{"compound": "stibioclaudetite (SbAsO3)", "space_group": "P21/c", "method": "HSE06+D3", "theoretical least direct gap [eV]": 4.56, "theoretical band gap with spin-orbit coupling [eV]": 4.43, "density [g/cm³]": 5.24, "energy above competing phases [meV/atom]": -13}
{"compound": "Y2CSe", "space_group": "P63/mmc", "method": "the study of doping limits (r2SCAN+rVV10, against HSE06's band edges)", "p-type doping limit above the valence-band top [eV]": 0.30, "n-type doping limit below the conduction-band bottom [eV]": -1.26, "higher doping limit [eV]": 0.30}
{"compound": "Al₄C₂SeS", "space_group": "#82", "system": "substitutional Mn impurity at the Al site (Mn_Al)", "method": "the study of a defect (r2SCAN, along one configuration coordinate)", "width of the defect's emission band at half its height, at 300 K [eV]": 0.42, "defect's Huang-Rhys factor": 5.9}
{"compound": "CdCo₁₆Ge₇O₃₂", "space_group": "#215", "method": "r2SCAN+U", "volume [Å³/atom]": 10.5}
{"compound": "Ta₂NiGe", "space_group": "#11", "method": "r2SCAN meta-GGA", "density [g/cm³]": 13.41, "energy above competing phases [meV/atom]": 64, "cohesive energy [eV/atom]": 6.46, "states at Fermi level [per eV per atom]": 0.69}
{"compound": "Ir₃Al₅", "space_group": "#15", "method": "r2SCAN meta-GGA", "volume [Å³/atom]": 14.6}
{"compound": "SrPb₃S₄", "space_group": "#65", "method": "HSE06+D3", "volume [Å³/atom]": 25.6}
{"compound": "ScTa2O6", "space_group": "P321", "system": "(10-11) surface", "method": "r2SCAN meta-GGA", "surface energy [J/m2]": 1.26}
{"compound": "La₆UO₁₂", "space_group": "#148", "method": "r2SCAN meta-GGA", "magnetic moment [μB/atom]": 0.00}
{"compound": "La₂SnTe(001) surface", "space_group": "#141", "method": "r2SCAN meta-GGA", "remark": "on (001), next to La and Sn", "barrier to splitting gaseous H2 in r2SCAN [eV]": 0.67, "barrier to splitting adsorbed H2 in r2SCAN [eV]": 0.83, "transition-state energy for splitting H2 in r2SCAN [eV]": 0.67, "energy of H2's fragments side by side in r2SCAN [eV]": 0.66}
{"compound": "Cd₂SiO₄(210) surface", "space_group": "#62", "method": "band alignment in G0W0 (on r2SCAN's bands)", "ionisation energy by G0W0 [eV]": 8.48, "electron affinity by G0W0 at the most stable face [eV]": 4.17}
{"compound": "Pd2MnSn", "space_group": "Fm-3m", "system": "(110) surface", "method": "RPBE", "adsorption energy of H by RPBE [eV]": -0.19}
{"compound": "Cu₂Ta₄O₁₁", "space_group": "#15", "method": "r2SCAN meta-GGA", "theoretical least direct gap [eV]": 1.67}
{"compound": "marcasite-type NiSb₂", "method": "r2SCAN meta-GGA", "volume [Å³/atom]": 21.1, "experimental value": "volume 19.00 Å³/atom (diffraction)"}
{"compound": "Cs₄Ca₃H₁₀", "space_group": "#139", "method": "r2SCAN meta-GGA", "magnetic moment [μB/atom]": 0.00}
{"compound": "CuScSnS3", "space_group": "Cmc21", "method": "HSE06+D3", "theoretical least direct gap [eV]": 2.12, "theoretical band gap with spin-orbit coupling [eV]": 1.63, "density [g/cm³]": 4.75, "energy above competing phases [meV/atom]": 32}
{"compound": "Ca₂ZrO₄", "space_group": "#55", "method": "PBEsol ΔSCF, scaled to measurement", "estimated energy of Ce³⁺'s lowest 4f-5d absorption [eV]": 2.80}
{"compound": "MnAsO₄", "space_group": "#14", "method": "r2SCAN+U", "volume [Å³/atom]": 12.0, "experimental value": "volume 11.89 Å³/atom (293 K, diffraction)"}
{"compound": "zinc-blende CdTe", "space_group": "F-43m", "method": "rev-vdW-DF2", "volume [Å³/atom]": 35.2, "experimental value": "volume 34.01 Å³/atom (diffraction)"}
{"compound": "Sc₃Ag₄Al₄(110) surface", "space_group": "#71", "method": "r2SCAN meta-GGA", "surface energy [J/m2]": 1.33}
{"compound": "Li₄Ti₂V₃O₁₀", "space_group": "#2", "method": "r2SCAN+U", "formation energy [eV/atom]": -2.69}
{"compound": "Nb₃GaC₂(101̄0) surface", "space_group": "#194", "method": "r2SCAN meta-GGA", "work function [eV]": 3.93}
{"compound": "Ba2Zn2P3", "space_group": "C2/m", "method": "r2SCAN+rVV10", "formation energy [eV/atom]": -0.94}
{"compound": "Zn2BeO3", "space_group": "Imm2", "method": "HSE06 hybrid DFT", "theoretical band gap [eV]": 3.56}
{"compound": "BaSnS₂(210) surface", "space_group": "#14", "method": "r2SCAN meta-GGA", "surface energy [J/m2]": 0.38}
{"compound": "Cu₂ZnSiTe₂Se₂", "space_group": "#5", "system": "substitutional Fe impurity at the Si site (Fe_Si)", "method": "the study of a defect (r2SCAN, against HSE06's band edges)", "defect's formation energy in mid-gap, under the growth that favours it [eV]": 0.27}
{"compound": "Ag₁₆Hg₈AuGe₇S₃₂", "space_group": "#1", "method": "r2SCAN meta-GGA", "formation energy [eV/atom]": -0.25}
{"compound": "K₂TeBr₂Cl₄", "space_group": "#14", "method": "HSE06 hybrid DFT", "theoretical band gap [eV]": 3.02}
{"compound": "ScGaO₃", "space_group": "#12", "method": "derived from a search for surface states (r2SCAN)", "share of the crystal's semilocal gap that the face keeps [%]": 100}
{"compound": "Zr₂WSi₂", "space_group": "#127", "method": "r2SCAN meta-GGA", "volume [Å³/atom]": 17.0}
{"compound": "NiOsSb₄(110) surface", "space_group": "#12", "system": "no spin", "method": "r2SCAN+rVV10", "surface energy [J/m2]": 1.04}
{"compound": "HfNb₃C₄", "space_group": "#12", "method": "r2SCAN meta-GGA", "density [g/cm³]": 9.10, "energy above competing phases [meV/atom]": 4, "cohesive energy [eV/atom]": 7.77, "states at Fermi level [per eV per atom]": 0.34}